Simulation summary

According to AM05, ordered Sn0.2Si0.8 (R-3m, No. 166) (remark: doubtful: the gap is so narrow that the bands may be crossed or inverted) has a theoretical minimum direct band gap of 0.268 eV.
At the PET-OMAD-S (machine-learned potential) level, ZrV5N6 (P-3m1, No. 164) shows a C44 of 174.1 GPa, an isotropic Poisson ratio (VRH) of 0.316, a longitudinal sound speed in the polycrystalline material of 8.277 km s⁻¹, a shear sound speed (polycrystalline) of 4.290 km s⁻¹ and a θ_D^el of 688.1 K.
At the DFT-r2SCAN level, MgPt2Si (I4/mmm, No. 139) shows a ρλ perpendicular to the c-axis of 11.41 10⁻¹⁶ Ω m² and a (ρλ)_c of 6.119 10⁻¹⁶ Ω m².
In experiments on InN (F-43m), the highest zone-centre phonon is 457 cm⁻¹ (film, Raman scattering). At the DFT-PBEsol level, zinc-blende InN (at 2.5 GPa) (remark: without LO-TO splitting) shows a highest-frequency Γ mode without LO–TO splitting of 464 cm⁻¹.
According to DFT-r2SCAN, CdZnGe2As4 (I-4, No. 82) has a formation enthalpy of -0.18 eV per atom.
At the optB88-vdW level, Cd6Te5S (I222) (remark: doubtful: it includes the strain energy of another functional's geometry) shows a formation enthalpy of -0.36 eV per atom.
At the DD-RSH-CAM level, ScY3Ga2N6 (P3m1, No. 156) shows a theoretical minimum direct band gap of 2.619 eV.
At the DFT (LDA) level, SrMgAg (P4/nmm, No. 129) shows an average DOS within approximately ±0.2 eV of the Fermi level of 0.637 states/eV per atom.